Computed values

We ran DFT-HSE06 on the W-Co compound WCo (space group Pmma, No. 51) (+0.75% (001) biaxial strain) and found that its calculated band-gap energy is 0.0 eV.
When HgCu2SiSe4 (space group I-42m, No. 121) is calculated with DFT-HSE06, the calculated band-gap energy is 1.0 eV.
We ran DFT-PBEsol on 2H-CuAlO2 (space group P63/mmc) (at 12 GPa) and found that its calculated band-gap energy is 2.2 eV.
We ran TASK on TiRuAl2 (space group F-43m) (+2.4% biaxial strain in the (001) plane, other dimensions held) and found that its calculated band-gap energy is 0.8 eV.
When the zinc molybdenum nitride ZnMoN2 (space group P63mc, No. 186) is calculated with DFT-r2SCAN (remark: doubtful: the gap is so narrow that the bands may be crossed or inverted), the calculated band-gap energy is 0.1 eV.
We ran DFT-HSE06 on A15 PtTi3 (+2% (111) biaxial strain, out-of-plane dimension fixed) and found that its calculated band-gap energy is 0.0 eV. As measured, unstrained PtTi3 (Pm-3n) has a band gap of 0 eV (a metal, no gap).
When CaScSe2 (space group P4/mmm) is calculated with rSCAN, the calculated band-gap energy is 0.0 eV.
We ran HSEsol on the niobium nitride Nb4N5 (space group I4/m, No. 87) (under uniaxial strain of +1.5% in the [100] direction) and found that its calculated band-gap energy is 0.0 eV.
We ran DFT (LDA) on Zr3S3Se2Te (space group P3m1, No. 156) (-2.4% (0001) biaxial strain) and found that its calculated band-gap energy is 0.0 eV.
When zincblende SnGe (-2.25% (110) biaxial strain, out-of-plane dimension fixed) is calculated with DFT-PBEsol, the calculated band-gap energy is 0.0 eV.
We ran LAK on the gallium aluminum arsenide GaAl4As5 (space group I-4, No. 82) and found that its calculated band-gap energy is 2.1 eV.
When the Co-Ir-Zn compound Co2IrZn (space group P4/mmm, No. 123) is calculated with DFT-HSE06, the calculated band-gap energy is 0.0 eV.
We ran AM05 on GaAlCuS3Br (space group Cm, No. 8) (+3% shear, axes [001] and [010]) and found that its calculated band-gap energy is 1.2 eV.
We ran DFT-r2SCAN on TiNbRu3Al (space group Amm2) and found that its calculated band-gap energy is 0.0 eV.
When Zn3CdS3Se (space group R3m, No. 160) is calculated with DFT-HSE06, the calculated band-gap energy is 2.6 eV.
We ran DFT (LDA) on chalcopyrite CdGeP2 (space group I-42d, No. 122) (-1.5% axial strain along [001] at fixed cross-section) and found that its calculated band-gap energy is 0.7 eV. Measurements on unstrained CdGeP2 (chalcopyrite, I-42d) find a band gap of 1.72 eV.
We ran BLYP on LaNi2As2 (space group I4/mmm) and found that its calculated band-gap energy is 0.0 eV.
When the beryllium zinc cadmium telluride BeZnCdTe3 (space group Cc, No. 9) is calculated with DFT-HSE06, the calculated band-gap energy is 2.5 eV.
We ran DFT-HSE06 on Mo2RhC (space group P63/mmc) and found that its calculated band-gap energy is 0.0 eV.
We ran vdW-DF on wurtzite CdSe (space group P63mc, No. 186) (+2% (10-10) biaxial strain) and found that its calculated band-gap energy is 0.4 eV. As measured, unstrained CdSe (α, P63mc) has a band gap of 1.74 eV (298 K).
We ran DFT-PBEsol on the In-Sn compound In3Sn2 (space group P-3m1, No. 164) and found that its calculated band-gap energy is 0.0 eV.
We ran DFT-HSE06 on Na2FrAsS4 (space group I-42m, No. 121) and found that its calculated band-gap energy is 3.3 eV.
When Al4CdAs4S (space group R3m, No. 160) (+1.5% (0001) biaxial strain, out-of-plane dimension fixed) is calculated with DFT-HSE06, the calculated band-gap energy is 2.3 eV.
When the Ta-Rh-Ni-Au compound TaRhNiAu (space group I-4m2, No. 119) is calculated with HSE12s, the calculated band-gap energy is 0.0 eV.
We ran HSE12 on Al2Ga3N4P (space group R3m, No. 160) and found that its calculated band-gap energy is 0.0 eV.
When Cs3SO4Br (space group P-43m) is calculated with MS2, the calculated band-gap energy is 3.9 eV.
When PdF3 (space group R-3c) (+5.4% shear strain between [1-100] and [11-20]) is calculated with PBEsol+DMFT, the calculated band-gap energy is 0.0 eV.
We ran LAK on the lanthanum rhodium germanide LaRhGe3 (space group Fmm2, No. 42) and found that its calculated band-gap energy is 0.0 eV. When LaRhGe3 (I4mm) is measured, the band gap is 0 eV (a metal, no gap).
When the gallium chloride GaCl (space group Cmcm, No. 63) (+1.6% axial strain along [001] at fixed cross-section) is calculated with B1WC, the calculated band-gap energy is 0.9 eV.
We ran DD-r2SCANH on MoCs2OF5 (space group I4mm, No. 107) and found that its calculated band-gap energy is 6.9 eV.
When beta-HgCu2I4 (space group I-42m, No. 121) is calculated with BEEF-vdW, the calculated band-gap energy is 0.6 eV. When HgCu2I4 (I-42m) is measured, the band gap is 1.96 eV (film, optical measurement).
When ZnRb2Cl2Br2 (space group I4/mmm, No. 139) is calculated with HISS, the calculated band-gap energy is 4.8 eV.